1. SnSrS3 (space group R-3c, rhombohedral), using the BaSnS3 cell parameters: revTPSS theoretical smallest direct gap 0.442 eV
2. Ti2Ba3O7 (space group Fmm2, orthorhombic), uniaxial [010] strain of -1.5%: RS-DDH+SOC theoretical smallest direct gap 4.505 eV
3. rutile tin(IV) oxide: hybrid DFT (HSE06) theoretical smallest direct gap 2.839 eV [experimental value: band gap = 3.6 eV (300 K, optical)]
4. GeClBr (space group C2/m, monoclinic), P = 2 GPa: DFT (r2SCAN) theoretical smallest direct gap 2.591 eV
5. n = 2 Ruddlesden–Popper Ti2Sr3O7, under +2.25% shear between [100] and [001]: RS-DDH theoretical smallest direct gap 4.062 eV
6. ZnPbO2 (space group Pnma, orthorhombic), P = 8 GPa: DD-r2SCANH theoretical smallest direct gap 3.220 eV
7. MgSeO4 (magnesium selenate) (space group I-4, tetragonal), -1.5% isotropic strain within the (001) plane: DFT (PBEsol) theoretical smallest direct gap 4.200 eV
8. GaNbO4 (gallium orthoniobate) (space group Pnc2, orthorhombic): M06 theoretical smallest direct gap 5.629 eV
9. ordered Mg0.6Hg0.4Te (space group R3m, rhombohedral), P = 4 GPa: HSEsol theoretical smallest direct gap 1.432 eV
10. PbSr3S4 (space group Pmmm, orthorhombic): hybrid DFT (HSE06) theoretical smallest direct gap 2.974 eV
11. vacancy-ordered double perovskite Cs2ZrBr6 (space group Fm-3m): DD-r2SCANH+SOC theoretical smallest direct gap 5.281 eV [experimental value: Cs2ZrBr6 (Fm-3m): optical gap = 3.76 eV (nanostructure, UV-visible absorption onset)]
12. wurtzite CdO (space group P63mc): HISS theoretical smallest direct gap 1.883 eV [experimental value: CdO (Fm-3m): smallest direct gap = 2.22 eV (polycrystal, optical, degenerate n-type, annealed at 800 C, Burstein shifted, photocurrent spectroscopy)]
13. BiMgO3 (space group R-3, rhombohedral), -1% isotropic strain within the (10-10) plane: BEEF-vdW theoretical smallest direct gap 0.998 eV
14. MgLi2SiSe3S (space group P1, triclinic): N12 theoretical smallest direct gap 3.137 eV
15. Zn3AgKO4 (space group Cm, monoclinic), +0.8% isotropic strain within the (010) plane: DD-r2SCANH theoretical smallest direct gap 2.414 eV
16. Zn3CdS3Te (space group Cm, monoclinic), uniaxial [100] strain of -1.5%: revPBE0 theoretical smallest direct gap 1.992 eV, energy relative to the unstrained cell 1.186 meV/atom, uniaxial stress, positive in tension -1.046 GPa
17. GaBP2 (space group P-4m2), at 8 GPa: LC-ωPBE theoretical smallest direct gap 5.887 eV
18. ZnBeSeTe (space group Pmm2, orthorhombic), uniaxial [001] strain of +3.6%: DFT-LDA theoretical smallest direct gap 1.248 eV
19. ferroelectric LiTaO3 (space group R3c): optPBE-vdW theoretical smallest direct gap 3.761 eV [experimental value: smallest direct gap = 4.9 eV (298 K)]
20. LiSrSb (space group P4/nmm): WC theoretical smallest direct gap 0.732 eV
21. Pb3BaTe4 (space group Cmmm, orthorhombic): hybrid DFT (HSE06) theoretical smallest direct gap 1.539 eV
22. CaTlSbBr2Cl4 (space group C2), -1.5% uniaxial strain along [001]: hybrid DFT (HSE06) theoretical smallest direct gap 3.900 eV
23. rhombohedral lanthanum aluminum oxide: hybrid DFT (HSE06) theoretical smallest direct gap 5.327 eV [experimental value: band gap = 5.6 eV (single crystal, optical measurement)]
24. Mg4NaSb3 (space group P4/mmm, tetragonal), P = 2 GPa: DFT (PBEsol) (remark: doubtful: the gap is so narrow that the bands may be crossed or inverted) theoretical smallest direct gap 0.565 eV
25. Ni4Ti2ZrHfGe4 (space group Pm, monoclinic), under +2.25% shear between [010] and [001]: hybrid DFT (HSE06) theoretical smallest direct gap 0.740 eV, energy relative to the unstrained cell 2.305 meV/atom, shear stress 2.100 GPa
26. Y2Si2O7 (YDS) (space group Fd-3m, cubic): hybrid DFT (HSE06) theoretical smallest direct gap 6.879 eV
27. InAl3P3Sb (space group P3m1), on the lattice of InGa3P3Sb: GW (G₀W₀@r2SCAN) theoretical smallest direct gap 1.347 eV
28. BiYCd2O6 (space group R3, rhombohedral): hybrid DFT (HSE06) theoretical smallest direct gap 2.575 eV
29. Zn2BeSTe2 (space group P63mc, hexagonal), +3% isotropic strain within the (11-20) plane: hybrid DFT (HSE06) theoretical smallest direct gap 1.134 eV, energy relative to the unstrained cell 15.78 meV/atom, mean in-plane stress, positive in tension 3.444 GPa
30. SnTi2PbSrO8 (space group Cm, monoclinic): SCAN0 theoretical smallest direct gap 4.658 eV
31. ZnPdLa2O6 (space group R-3, rhombohedral): hybrid DFT (HSE06) theoretical smallest direct gap 3.151 eV, hole mass (harmonic mean over directions) 2.560 m_e
32. HgCu2SiSe4 (space group I-42m, tetragonal): hybrid DFT (HSE06) theoretical smallest direct gap 1.002 eV